PET-OMAD-S (machine-learned potential) predicts that Mo1 Rh1 [#123] has a V/N of 14.2 Å3/atom.
HSE03 predicts that C2 Ti1 W1 [#160] has a V/N of 10.2 Å3/atom.
PBEsol+U gives Ge1 Mg2 Se4 [#227] (at a pressure of 1.5 GPa) a V/N of 22.3 Å3/atom.
In the lab, unstrained CdSe (zincblende, F-43m) shows a band gap of 1.7 eV (300 K). HSE06 predicts that sphalerite-type CdSe (ε_[111] = +1.5%, uniaxial) has a calculated Eg of 1.46 eV.
r²SCAN+D3(BJ) predicts that Hf1 S6 Te2 W3 [#156] has a V/N of 20.5 Å3/atom.
HSE06 predicts that H2 K2 Se1 [#15] has a crystal density of 2.277 g/cm^3, an average nearest-neighbor distance of 2.230 Å, an a of 9.642 Å, a lattice constant b of 5.444 Å, a unit-cell parameter c of 9.457 Å and a cell angle beta (conventional cell) of 110.7 deg.
PBEsol predicts that As1 In7 N2 P4 [#160] has a Hill shear modulus of 29.15 GPa, an E_Hill of 77.14 GPa, an elastic stiffness c11 of 112.7 GPa, an elastic stiffness c12 of 51.22 GPa, an elastic stiffness c13 of 46.93 GPa and an elastic stiffness c33 of 141.8 GPa.
optB86b-vdW predicts that MnCoPtNi [Pmmm] (+1.5% biaxial strain in the (001) plane, other dimensions held) has a total magnetic moment per atom of 1.17 μ_B/atom.
r2SCAN gives Al3 N6 Sc2 Y1 [#156] (remark: without LO-TO splitting) a maximum zone-center phonon frequency (no LO-TO splitting) of 746 cm-1.
MACE-MPA-0 (machine-learned potential) predicts that Ni1 Rh5 [#123] (+2% [001] uniaxial strain, lateral dimensions fixed) has an energy difference ΔE with respect to the unstrained lattice of 6.170 meV atom⁻¹ and a uniaxial stress σ (positive in tension) of 7.041 GPa.
When Ru (P63/mmc) is measured, the Young's modulus is 411.88 GPa. When Ru (hcp, P63/mmc) is measured, the shear modulus is 171 GPa (298 K, approximate), the Poisson's ratio is 0.25 (298 K, annealed), the longitudinal speed of sound is 6534 m/s and the transverse speed of sound is 3740 m/s. PET-OMAD-S (machine-learned potential) gives Ru [#225] a Hill shear modulus of 204.7 GPa, an E_Hill of 508.0 GPa, a ΔE vs. HCP of 117.8 meV atom⁻¹, a polycrystalline Poisson's ratio ν (Hill average) of 0.241, a polycrystalline longitudinal sound velocity of 6.913 km s⁻¹ and a vt (polycrystal) of 4.038 km s⁻¹.
DD-PBE0 gives FrRb2TaO4 [I-42m] a calculated lowest direct bandgap of 6.590 eV.
r2SCAN predicts that Ag1 Al7 Ca2 [#115] has a D(E) averaged from about 0.2 eV below to about 0.2 eV above EF of 0.177 states/eV per atom.
WC gives O4 Sc1 Ta1 [#65] a calculated lowest direct bandgap of 2.667 eV.
GW (G0W0@PBEsol) gives O3 Sn2 [#12] a calculated Eg of 2.24 eV.
HSE12s+SOC gives Al2 Au1 Ni1 [#160] a V/N of 14.8 Å3/atom.
r2SCAN predicts that MgLaAuGa [F-43m] has a crystal density of 7.835 g/cm^3, an average nearest-neighbor distance of 3.093 Å, an a of 7.143 Å and an average distance from the Mg site to its 8 nearest neighbors of 3.093 Å.
HSE06 gives La1 Na1 O1 Te1 [#129] (lattice parameters set to LaNaOSe values) a calculated lowest direct bandgap of 3.263 eV.
r2SCAN predicts that Ga1 Li1 Y1 [#194] (at a pressure of 4 GPa) has a D(E) averaged from about 0.2 eV below to about 0.2 eV above EF of 0.915 states/eV per atom.
PET-OMat-S (machine-learned potential) predicts that Al2 Ga1 N4 Sc1 [#156] has a Hill shear modulus of 83.76 GPa, an E_Hill of 214.9 GPa, an elastic stiffness c11 of 297.9 GPa, an elastic stiffness c12 of 107.4 GPa, an elastic stiffness c13 of 97.21 GPa and an elastic stiffness c33 of 287.7 GPa.
In experiments on LaS (Fm-3m), the volume is 25.08 Å³/atom (diffraction). PBEsol predicts that B1 LaS has a V/N of 24.5 Å3/atom.
LDA gives Al1 Au1 S2 [#49] (remark: doubtful: it relaxed to a cell whose proportions differ from the given one's by over 8%) a hole effective mass mh* harmonically averaged over directions of 0.274 m0 and a ΔE relative to R-3m of 85.57 meV atom⁻¹.
HSE06 gives Pt4Pd3Si [I4/mmm] (+3.38% shear strain between [110] and [001]) (remark: without LO-TO splitting) a maximum zone-center phonon frequency (no LO-TO splitting) of 260 cm-1.
LDA gives C3 N1 Ru4 Ti4 [#107] (remark: doubtful: it includes the strain energy of another functional's geometry) an E_form of -0.75 eV per atom.